Compound  Space group  Case  Theory  Remark  Result  lab value
SnWO5  I4mm, no. 107  -  CHGNet 0.3.0 (machine-learned potential)  -  average volume per atom 19.1 A^3/atom  -
Li3Bi  P6_3/mmc, no. 194  -  HSE06@PBE  -  calculated energy band gap 0.83 eV  Li3Bi (Fm-3m): band gap = 0.7 eV (thermal gap)
hcp Ag  P6_3/mmc, no. 194  -  PBEsol  -  lowest Γ-point phonon frequency excluding acoustic modes (imaginary reported as negative) 68.91 cm^-1  -
fluorite-type CoSi2  Fm-3m  -  SCAN  -  D(E) averaged from about 0.2 eV below to about 0.2 eV above EF 0.317 states/eV per atom; average vF 8.052 10⁵ m/s  -
Mo2Se3S  -  sheet  PBE  -  average distance from each atom to its closest neighbor 2.477 angstrom; out-of-plane distance between the outermost atoms 3.395 angstrom; unit-cell parameter a 3.285 angstrom; cell length b 5.686 angstrom; average distance from the Mo site to its 6 nearest neighbors 2.510 angstrom  -
ScAlSi2O7  C2, no. 5  (100)-plane biaxial strain: -0.75%  PBE  -  hole conductivity effective mass (directional harmonic mean) 2.442 m0; strain energy Es 1.086 meV atom⁻¹; direction-averaged in-plane stress σip (positive for tension) -1.880 GPa  -
W3S5Te  -  sheet  r2SCAN+rVV10  -  effective mass of electrons 0.59 m0  -
Ti3AlC2  P6_3/mmc, no. 194  -  PBE  -  calculated density 4.219 g/cm³; average distance from each atom to its closest neighbor 2.235 angstrom; unit-cell parameter a 3.079 angstrom; lattice parameter c 18.66 angstrom; average distance from the Ti site to its first coordination shell 2.137 angstrom  density = 4.2 g/cm³ (312 MAX phase), a = 3.07 Å (powder, X-ray diffraction)
CdGa2SnO6  P-6m2, no. 187  -  LDA  -  formation energy per atom -1.51 eV per atom  -
GaAlAsSb  P3m1  +2% biaxial strain in the (0001) plane  mBJ  -  calculated minimum direct band gap 0.770 eV  -
hcp Sn  -  external pressure of 3 GPa  SevenNet-0 (machine-learned potential)  without LO-TO splitting  maximum zone-center phonon frequency (no LO-TO splitting) 78 cm^-1  Sn (β-Sn, I41/amd) at ambient pressure: highest zone-centre phonon = 132.5 cm⁻¹ (Γ5 mode, neutron scattering)
AgCuCoSn  F-43m, no. 216  -  WC  -  magnetization M 0.20 μB/atom  -
HfVTiO6  P3m1, no. 156  -  PBEsol  doubtful: it includes the strain energy of another functional's geometry  formation energy per atom -2.95 eV per atom  -
SnGe  P-3m1  -  PBEsol  -  single-crystal elastic constant C13 30.92 GPa; single-crystal elastic constant C33 103.0 GPa; single-crystal elastic constant C44 21.23 GPa; Hill-averaged Poisson ratio 0.312; Vickers hardness (empirical model) 3.186 GPa; polycrystalline longitudinal elastic wave velocity vl 3.731 km/s  -
TiMoS3Se  P3m1, no. 156  -  PBE  doubtful: it includes the strain energy of another functional's geometry  formation energy per atom -0.92 eV per atom  -
CsN2  I4/mmm, no. 139  -  r2SCAN  without LO-TO splitting  maximum zone-center phonon frequency (no LO-TO splitting) 2016 cm^-1  -
Co3Ni4Cu3  P3m1, no. 156  (0001)-plane biaxial strain: -3%  vdW-DF  -  magnetization M 0.64 μB/atom  -
ordered Hg0.25Zn0.75S  P-4m2, no. 115  (001)-plane biaxial strain: -2.4%  r2SCAN  -  strain energy Es 6.206 meV atom⁻¹; direction-averaged in-plane stress σip (positive for tension) -2.017 GPa  -
TaZrC2  P4/mmm, no. 123  -  LDA  -  average volume per atom 11.5 A^3/atom  -
rhombohedral BaTiO3  R3m  -0.5% uniaxial strain along [0001]  PBE  -  calculated minimum direct band gap 2.996 eV  unstrained BaTiO3 (P4mm): smallest direct gap = 3.05 eV (298 K, optical absorption)
Hg4S2SeTe  P3m1, no. 156  -  PET-OMat-S (machine-learned potential)  -  single-crystal elastic constant C44 11.23 GPa; Hill-averaged Poisson ratio 0.355; polycrystalline longitudinal elastic wave velocity vl 2.833 km/s; vt (polycrystal) 1.345 km/s; Debye characteristic temperature from elastic data 144.4 K  -
ordered Cd0.5Zn0.5Se  P6_3mc, no. 186  (0001)-plane biaxial strain: +3%  PET-OMat-S (machine-learned potential)  without LO-TO splitting  maximum zone-center phonon frequency (no LO-TO splitting) 215 cm^-1  -
BaSrMn2O6  P4/mmm, no. 123  -  rSCAN  not the ground state  magnetization M 0.62 μB/atom  -
KLaNbTiO6  F-43m, no. 216  -  PBEsol  -  D(E) averaged from about 0.2 eV below to about 0.2 eV above EF 0.209 states/eV per atom  -